Crystal, Symmetry, System, measured, Theory, Remark, Result
Ca2InN, Cmcm, -, -, DFT (PBEsol), -, DOS within ~0.2 eV of EF 0.305 states/eV per atom
ordered Mg0.75Hg0.25O, Cmmm, -0.75% biaxial strain in the (100) plane, -, SCAN, -, calculated lowest direct bandgap 1.596 eV
SnGeSeTe, -, "sheet, +0.8% uniaxial strain in its plane, at right angles to a shortest lattice vector", -, DFT-LDA, doubtful, CBM depth below vacuum 3.56 eV
Mo2NbTi, Imm2, -, -, DFT (r2SCAN), -, DOS within ~0.2 eV of EF 0.800 states/eV per atom
GdFeO3-type BiNiO3, -, "+3% biaxial strain in the (001) plane, other dimensions held", -, CHGNet 0.3.0 (machine-learned potential), -, energy relative to the unstrained structure 13.94 meV/atom; mean in-plane normal stress in the tension-positive convention 5.770 GPa
ordered MoSe0.5S1.5, -, "ultrathin sheet, +1.6% uniaxial strain along a shortest lattice vector", -, DFT (r2SCAN), -, CBM depth below vacuum 4.16 eV
Ga2S2Se, P-3m1, at 1.5 GPa, -, rVV10, -, volume 22.6 Å³/atom
Mg3SeTe2, Imm2, +3% uniaxial strain along [100], -, DFT-LDA, -, energy relative to the unstrained structure 2.954 meV/atom; σ_uniaxial (tensile > 0) 1.050 GPa
O3SrTi, R3m, -, "O3SrTi (cubic perovskite, Pm-3m): highest zone-centre phonon 546 cm⁻¹ (earlier experimental reports)", rigid-ion Morse (force field), doubtful; without LO-TO splitting, highest Γ-point phonon frequency 688 cm-1
ordered BaS0.5Te0.5, R-3m, +1.5% biaxial strain in the (0001) plane, -, DFT (r2SCAN), -, volume 38.8 Å³/atom
LaYAl2O6, R32, -, -, DFT (PBEsol), without LO-TO splitting, highest Γ-point phonon frequency 752 cm-1
BIn3N4, P3m1, -, -, MACE-MPA-0 (machine-learned potential), -, volume 13.7 Å³/atom
ordered ZnS0.8Te0.2, I-4m2, -, -, DFT (PBEsol), -, average electron effective mass 0.14 mₑ
WPb2, P6222, -1% biaxial strain in the (0001) plane, -, DFT (PBEsol), -, calculated Eg 0.00 eV
C6Ta5Zr, P-3m1, -2% biaxial strain in the (0001) plane, -, DFT (PBEsol), -, DOS within ~0.4 eV of EF 0.296 states/eV per atom
CSi7, P-43m, -, -, Tersoff (force field), -, volume 17.0 Å³/atom